Calculated properties

Ba3SmIr2O9 (P63/mmc, no. 194); hybrid DFT (HSE06) (remark: 4f levels left out); computed energy band gap 0.00 eV
In2Se3 (R-3); r²SCAN+rVV10; computed energy band gap 0.14 eV; vs experiment: In2Se3 (α): band gap 1.2 eV
AgBi5Te8 (F-43m, no. 216); hybrid DFT (HSE06); computed energy band gap 1.15 eV
CsLa2CuSeS3 (Cmcm); hybrid DFT (HSE06); computed energy band gap 1.85 eV
CsFeI4 (cesium tetraiodoferrate(III)) (Ccce, no. 68); r²SCAN+U+rVV10; computed energy band gap 1.45 eV
NbON (niobium oxynitride) (C2/m, no. 12); hybrid DFT (HSE06); computed energy band gap 2.69 eV; vs experiment: NbON (P21/c): optical gap 2.1 eV (at an unstated temperature, on a film)
Fe9Al15O32 (C2, no. 5); r²SCAN+U; computed energy band gap 1.27 eV
Li3PmHo2S6 (C2/m, no. 12); DFT (r2SCAN) (remark: 4f levels left out); computed energy band gap 2.29 eV
Sr2GdO4 (Pbam); hybrid DFT (HSE06); computed energy band gap 0.49 eV
Hf5Co3 (P63/mcm, no. 193); DFT (r2SCAN); computed energy band gap 0.00 eV
Ta3ReRu (P4/mmm, no. 123); DFT (r2SCAN); computed energy band gap 0.00 eV
K2BaPuF8 (I-4m2, no. 119); r²SCAN+U; computed energy band gap 2.53 eV
Li2YbGeOS3 (Cm); DFT (r2SCAN); computed energy band gap 0.51 eV
Ge3Te2Se (P3m1, no. 156); GW (G0W0@r²SCAN); computed energy band gap 0.72 eV
C28H24N2O4S4 (P-1, no. 2); r²SCAN+rVV10; computed energy band gap 1.22 eV
Y2Co2Ge2C (C2/m, no. 12); hybrid DFT (HSE06); computed energy band gap 0.00 eV
Co(IO3)2 (cobalt(II) iodate) (P21, no. 4); hybrid DFT (HSE06); computed energy band gap 3.69 eV; vs experiment: band gap 3.7 eV (powder, optical absorption edge)
Ag2PtBr6 (R-3, no. 148); hybrid DFT (HSE06); computed energy band gap 2.06 eV
Ba2Cu2RhF12 (P-1); hybrid DFT (HSE06); computed energy band gap 0.77 eV
C3H4KN3OS3 (P-1, no. 2); r²SCAN+rVV10; computed energy band gap 2.49 eV
Mn3Cr3S8 (R-3m, no. 166); hybrid DFT (HSE06); computed energy band gap 0.00 eV
C10H6Cl4O2P2 (P21); hybrid DFT (HSE06); computed energy band gap 3.62 eV
Ca4Y3ScSe8 (R-3m, no. 166); hybrid DFT (HSE06); computed energy band gap 0.00 eV
Sc4BCl5 (C2/m, no. 12); hybrid DFT (HSE06); computed energy band gap 0.00 eV